r2SCAN+rVV10 run on tetragonal Ca5Bi3O (I4/mcm, no. 140), (101) facet, outermost layer a half-occupied layer of Ca, subsurface Bi finished: WF = 2.8 eV
DFT (r2SCAN) run on TaFeCoGa (F-43m), (110) surface, ending in TaFeCoGa over TaFeCoGa finished: WF = 4.6 eV
DFT (r2SCAN) run on HfZrN (P3m1), (0001) surface, ending in Hf over N finished: WF = 4.7 eV
DFT (r2SCAN) run on MoZn7 (Fm-3m), (111) surface, ending in 4 Zn over MoZn3 finished: WF = 4.2 eV
DFT (r2SCAN) run on cubic VCrMnAl (F-43m, no. 216), (111) facet, outermost layer Cr, subsurface Al finished: WF = 3.3 eV
DFT (r2SCAN) run on monoclinic Sc6SiS5 (C2/m, no. 12), (010) facet, outermost layer Sc2S2, subsurface Sc2SiS finished: WF = 2.9 eV
DFT (r2SCAN) run on tetragonal SrCu4Sn2 (I4/mcm, no. 140), (310) facet, outermost layer Cu, subsurface Sn finished: WF = 3.9 eV
DFT (r2SCAN) run on cubic Mn3AuN (Pm-3m, no. 221), (110) facet, outermost layer a half-occupied layer of Mn, subsurface MnAuN finished: WF = 3.9 eV
DFT (r2SCAN) run on hexagonal ThAu2 (P6/mmm, no. 191), (0001) facet, outermost layer 2 Au, subsurface Th finished: WF = 4.7 eV
DFT (r2SCAN) run on ZrNb3Sn2C2 (P3m1), (0001) surface, ending in Zr over C finished: WF = 4.5 eV
DFT (r2SCAN) run on tetragonal ordered Ba0.75Sr0.05Ca0.2 (P4/mmm, no. 123), (001) facet, outermost layer a half-occupied layer of BaSr, subsurface 2 Ba finished: WF = 2.5 eV
r2SCAN+rVV10 run on La4SnBi2 (I-42d), (101) surface, ending in half a plane of Bi over La and Bi finished: WF = 3.3 eV
DFT (r2SCAN) run on tetragonal CdSiAs2 (cadmium silicon arsenide) (P-4m2, no. 115), (100) facet, outermost layer a half-occupied layer of SiAs, subsurface CdAs finished: WF = 4.5 eV
DFT (r2SCAN) run on ScCo3Si2 (P6/mmm), (0001) surface, ending in half a plane of ScSi2 over 3 Co finished: WF = 4.6 eV
DFT (r2SCAN) run on monoclinic Sc4ZrO (C2/c, no. 15), (001) facet, outermost layer Zr, subsurface Sc finished: WF = 3.2 eV
DFT (r2SCAN) run on trigonal Mg2B (P-3m1, no. 164), (0001) facet, outermost layer Mg, subsurface 2 B finished: WF = 4.2 eV
r2SCAN+rVV10 run on LuNb6Cl18 (R-3), (10-14) surface, ending in Cl over Cl, Cl, Cl, Nb and Cl finished: WF = 5.7 eV
DFT (r2SCAN) run on tetragonal Nb7Mo (P4/mmm, no. 123), (001) facet, outermost layer Nb, subsurface Mo finished: WF = 3.7 eV
DFT (r2SCAN) run on C40 niobium digermanide, (10-10) facet, outermost layer 2 Ge, subsurface Ge finished: WF = 4.5 eV
DFT (r2SCAN) run on tetragonal Zr2Ti2GeSi (P4mm, no. 99), (101) facet, outermost layer Ti, subsurface GeSi, Ti and Zr finished: WF = 3.5 eV
DFT (r2SCAN) run on Cu3Au-type TiPt3, (100) facet, outermost layer TiPt, subsurface 2 Pt finished: WF = 4.9 eV; vs observed: TiPt3 (Pm-3m): work function = 5.02 eV (single crystal, (111) face, ultraviolet photoelectron spectroscopy)
DFT (r2SCAN) run on tetragonal Y4ZrN5 (I4/m, no. 87), (100) facet, outermost layer a half-occupied layer of ZrN, subsurface YN finished: WF = 1.9 eV
DFT (r2SCAN) run on α-iron disilicide, (101) facet, outermost layer Si, subsurface Fe finished: WF = 4.6 eV; vs observed: FeSi2 (Cmce): work function = 4.7 eV (film, ultraviolet photoelectron spectroscopy)
DFT (r2SCAN) run on rhombohedral Ti3Ni4Zn (R-3m, no. 166), (01-12) facet, outermost layer Ni, subsurface TiZn finished: WF = 3.7 eV